A Zn-for-Al substitution (ZnAl) in AlHf2Ge4 (P-4m2, #115) (12.5% Zn doping) was studied in r2SCAN meta-GGA, where its density of states N(E) averaged over approximately E_F ± 0.4 eV equals 0.264 states/eV per atom.
Within r2SCAN meta-GGA, Sc6Al2N (Fm-3m) is found to have a unit-cell edge length a of 8.865 Å.
The (110) facet of Ta2Mn2O7 (C2/m, #12) (thickness t = 10.5 Å) was studied in MVS (remark: not the ground state), where its magnetic moment equals 0.91 μB/atom.
ScCsS2 (R3m, #160) was studied in PET-OMat-S (machine-learned potential), where its polycrystalline shear modulus in the Voigt-Reuss-Hill approximation equals 25.38 GPa, its polycrystalline Young's modulus (Hill) equals 64.14 GPa, its elastic tensor component C11 equals 79.38 GPa, its elastic tensor component C12 equals 28.22 GPa, its elastic tensor component C13 equals 22.69 GPa and its elastic tensor component C33 equals 102.1 GPa.
A neutral Li self-interstitial (Li_i) in oxide argyrodite Li6PO5Br (52-atom simulation cell) was studied in r2SCAN meta-GGA (remark: doubtful), where its net spin magnetization integrated over the cell equals 0.357 μ_B and its maximum local spin moment equals 0.005 μ_B.
Within r2SCAN+rVV10, Co5ZrHf4 (P4/mmm, #123) (remark: doubtful) is found to have a density of states N(E) averaged over approximately E_F ± 0.2 eV of 0.459 states/eV per atom and a spin polarization near E_F of 68.96 %.
SnPbSSe (R3m, #160) was studied in MS1 (remark: doubtful: it includes the strain energy of another functional's geometry), where its ΔH_f equals -0.41 eV/atom.
Within r2SCAN+D3(BJ), Rh3IrMg4 (R-3m, #166) (remark: doubtful: it includes the strain energy of another functional's geometry) is found to have a ΔH_f of -0.44 eV/atom.
Within EAM (force field), the (101) surface of Ti3MoCu2 (P4/mmm) (11.8 Å film) is found to have a surface energy per unit area of 1.83 J m-2.
A thin film exposing the (001) face of lead sesquioxide (Pb2O3) (ca. 9 Å thick, outermost lead exchanged for tin) was studied in HISS, where its electron affinity χ equals 4.45 eV.
Within r2SCAN+SOC, W8Ge2GaSi13 (Cm, #8) (intermediate defect pair) (remark: doubtful: it includes the strain energy of another functional's geometry) is found to have a pair interaction energy (negative = attractive) of 0.249 eV.
CoFe2Mn3 (Cmm2, #35) was studied in HSE06 hybrid DFT (remark: doubtful: the run may have ended in a false, metastable or unconverged electronic or spin state), where its magnetic moment equals 2.36 μB/atom.
WMoAg4O8 (F-43m, #216) was studied in PET-OMat-S (machine-learned potential), where its max. Γ phonon freq. (computed cell) equals 841.4 cm⁻¹.
An O-for-N substitution (ON) in ZnTi3N (P63/mmc, #194) (1 of 6 replaced) was studied in DFT (PBEsol), where its density of states N(E) averaged over approximately E_F ± 0.4 eV equals 0.467 states/eV per atom.
The (001) facet of SnCu2In2 (C2/c, #15) (thickness t = 5.7 Å) was studied in HSE06 hybrid DFT, where its work function Φ equals 4.33 eV.
An In-for-Mo substitution (InMo) in MoWO4 (C2/m, #12) (1 of 6 replaced) was studied in HSE06 hybrid DFT (remark: doubtful: the cell isn't fully relaxed), where its density of states N(E) averaged over approximately E_F ± 0.4 eV equals 0.159 states/eV per atom.
A 2D sheet of PtSn2S6 (R-3, #148) (number of layers: 2) was studied in HSE06+D3, where its electron affinity χ equals 4.42 eV.
Within r2SCAN meta-GGA, the (100) surface of Nb4Pt (Fmmm) (3.4 Å film) is found to have a work function Φ of 3.71 eV.
An Ir-for-Fe substitution (IrFe) (site 1 of 2) in 6H-FeBaO3 (1 of 6 replaced) was studied in r2SCAN meta-GGA, where its substitution energy equals 2.22 eV.
Pb substituting for Mg in MgC2 (P42/mnm) (1 in 16) was studied in DFT (PBEsol), where its calculated HOMO-LUMO energy gap ΔE_HL equals 1.054 eV.
Within PET-OMAD-S (machine-learned potential), Ag3Au5Sn (Imm2) is found to have a polycrystalline shear modulus in the Voigt-Reuss-Hill approximation of 21.48 GPa, a polycrystalline Young's modulus (Hill) of 60.95 GPa, a max. Γ phonon freq. (computed cell) of 142.4 cm⁻¹, a ΔH_mix relative to Ag8Sn (I4/mmm) and Au8Sn (I4/mmm) of -33.24 meV per atom, a Poisson's ratio ν_H in the Hill approximation of 0.419 and an isotropic aggregate V_P of 3.190 km s⁻¹.
A Mo-for-Cu substitution (MoCu) in delafossite CuYO2 (R-3m, #166) (1 of 13 replaced) was studied in DFT (PBEsol), where its net spin magnetization integrated over the cell equals 5 μ_B.
A neutral Ag vacancy (site 1 of 2) in AgH2SO5 (P-1) (36-atom cell, from the pure elements) was studied in r2SCAN+D3(BJ)-ATM, where its formation energy E_f equals 1.58 eV.
Within mTASK, ZrSb (Cmcm, #63) is found to have a density of states N(E) averaged over approximately E_F ± 0.4 eV of 0.496 states/eV per atom.
Within HSE06+D3, TiP2O6F2 (P-3m1, #164) is found to have a calculated smallest valence-to-conduction band gap at the same k-point of 4.128 eV and a hole effective mass (harmonic mean over directions) of 1.834 mₑ.
Within HSE06 hybrid DFT, the (001) surface of VMo4 (C2/m) (10.7 Å film) is found to have a work function Φ of 3.89 eV.
A neutral vacancy on the Mg sublattice (VMg) (4-fold site) in Mg2SiGeO6 (P1, #1) (relative to the pure elements, supercell of 30 atoms) was studied in rev-vdW-DF2 (remark: doubtful: it includes the strain energy of another functional's geometry), where its formation energy E_f equals 5.19 eV.
Within DFT-LDA, the (110) facet of Nb4Ta5Zr (P4/mmm, #123) (thickness t = 9.3 Å) is found to have a work function Φ of 4.25 eV.
The (001) surface of rock-salt GaTe (Fm-3m) (8.7 Å film) was studied in PET-MAD-S 1.6 (machine-learned potential), where its surface energy per unit area equals 0.32 J m-2.
AgCu2PSe4 (I-42m) was studied in r2SCAN meta-GGA, where its m_e* equals 0.09 mₑ.
The (100) facet of AgAu2Pd6 (C2/m, #12) (thickness t = 8.4 Å) was studied in HSE12s, where its work function Φ equals 5.01 eV.
In experiments on TiSn2O4 (P42/mbc), the optical gap is 1.5 eV (roughly, the onset of the photovoltage, at an unstated temperature, by surface photovoltage spectroscopy, on a powder). Within BLYP, TiSn2O4 (P42/mbc, #135) is found to have a calculated maximum bandgap in the neighbourhood of the Fermi energy of 1.060 eV and a calculated HOMO-LUMO energy gap ΔE_HL of 1.060 eV.